DFT results

Crystal	Space group	System	experiment	Theory	Remark	Result
BaBeSbH	P3m1	-	-	DFT (r2SCAN)	-	electron effective mass 0.67 m_e
Al₄Se₃S₂	C2/m	-	-	AM05	doubtful: it includes the strain energy of another functional's geometry	formation energy -0.7 eV/atom
Ru₃AlNi₂	P3m1	-	-	hybrid DFT (HSE06)	-	formation energy -0.1 eV/atom
CsMgZn₃As₃	Pmm2	-	-	DFT (PBEsol)	-	volume 23 Å³/atom
Hf₂ZrPbSe₈	P3m1	-	-	r2SCAN+SOC	doubtful: it includes the strain energy of another functional's geometry	formation energy -1.2 eV/atom
L10 iron platinum	-	P = 6 GPa	-	DFT (LDA)	-	lowest optical phonon at the zone centre (negative if imaginary) 178.9 cm⁻¹
MgZn₅S₃Te₃	P3m1	-	-	DFT (PBEsol)	-	formation energy -0.6 eV/atom
RuMoCN	Amm2	-	-	HISS	-	calculated band gap 0.0 eV
CaNiC	P4₂/mmc	-	-	SevenNet-0 (machine-learned potential)	without LO-TO splitting	highest zone-center phonon 989 cm-1
PtNi₄	I4/m	-	-	DFT (r2SCAN)	-	lowest optical phonon at the zone centre (negative if imaginary) 150.4 cm⁻¹
V6Zn2C	I4/mmm	-	-	DFT (PBEsol)	-	density 6.676 g/cm³; mean distance to the nearest neighbour 2.142 Å; lattice constant a 5.670 Å; lattice constant c 6.939 Å; mean distance from the Zn site to its 12 nearest neighbours 2.715 Å
SrNiF₆	R-3m	(11-20)-plane biaxial strain: -1.5%	-	DFT (r2SCAN)	-	energy relative to the unstrained cell 2.311 meV/atom; mean in-plane stress, positive in tension -2.142 GPa
TaNi₂Si₂	I4/mmm	-	-	OFR2	-	formation energy -0.5 eV/atom
NaGeSb	P3m1	-	-	DFT (r2SCAN)	-	lowest optical phonon at the zone centre (negative if imaginary) 87.01 cm⁻¹
LuH₂Br	R-3m	-	-	MACE-MPA-0+D3(BJ) (machine-learned potential)	-	shear modulus (Hill average) 29.06 GPa; Young's modulus (Hill average) 70.94 GPa; elastic constant C11 138.0 GPa; elastic constant C12 31.43 GPa; elastic constant C13 -0.58 GPa; elastic constant C33 73.52 GPa
HgScAu₂Si₂	P-6m2	(0001)-plane biaxial strain: +1.5%	-	DFT (PBEsol)	-	density of states within about 0.2 eV of the Fermi level 0.313 states/eV per atom; mean in-plane stress, positive in tension 2.766 GPa
KAlSiO₄	I-4	-	KAlSiO4 (kaliophilite): refractive index = 1.532 (at 589 nm), size of the birefringence = 0.005 (single crystal, at 589 nm)	DFT (PBEsol)	-	lowest optical phonon at the zone centre (negative if imaginary) 81.79 cm⁻¹; mean electronic relative permittivity 2.372; long-wavelength refractive index (mean over directions) 1.540; birefringence (extraordinary less ordinary index) -0.004
Nb2Ru3Sn2	R3m	-	-	mBEEF	-	electron effective mass 0.28 m_e
PdNb₂S₄Se₂	C2/m	-0.5% axial strain in the [010] direction	-	vdW-DF-cx	-	density of states within about 0.2 eV of the Fermi level 0.171 states/eV per atom
TeO₂ (tellurium(IV) oxide)	Fdd2	-	TeO2 (alpha-TeO2 tetragonal, P41212): highest zone-centre phonon = 784 cm⁻¹ (single crystal, polarized Raman)	DFT (r2SCAN)	without LO-TO splitting	highest zone-center phonon 762 cm-1
LaAlSi	I4₁md	-	-	DFT (PBEsol)	-	lowest optical phonon at the zone centre (negative if imaginary) 111.5 cm⁻¹
AgCu2Al3	P-3m1	-	-	hybrid DFT (HSE06)	-	formation energy 0.0 eV/atom
PtCu₅	P2/m	-	-	hybrid DFT (HSE06)	-	calculated band gap 0.0 eV
CaY₂SnO₆	R3	(10-10)-plane biaxial strain: +3%	-	DFT (r2SCAN)	-	energy relative to the unstrained cell 16.12 meV/atom; mean in-plane stress, positive in tension 6.094 GPa